Calculated properties

crystal  symmetry  system  functional  remark  result  experimental value
L12 Fe$_{3}$Pt  Pm$\bar{3}$m  -  OFR2  -  density of states within about 0.4 eV of the Fermi level 1.053 states/eV per atom; spin polarisation near the Fermi level -48.48 %; largest spin moment on one atom 2.734 μB  ordered moment = 2.7 μB (Cu3Au type, for Fe, 4.2 K, atomically ordered)
(010) CaNi$_{2}$P$_{4}$ surface  Fddd  9.2 Å thick film  r2SCAN  -  mean distance to the nearest neighbour 2.261 Å; distance between the film's outermost nuclei 8.230 Å; shortest distance between two atoms 2.120 Å  -
BiVO$_{4}$  C2  -  MACE-MPA-0 (machine-learned potential)  -  volume 16.5 Å³/atom  BiVO4 (Pbcn): volume = 13.46 Å³/atom (diffraction)
YbMnSb$_{2}$  P4/nmm  neutral Sb vacancy defect (8-fold site), supercell of 32 atoms  LDA+U  doubtful; 4f moments left out  net spin moment of the cell 0.166 μB; largest spin moment on one atom 4.153 μB  -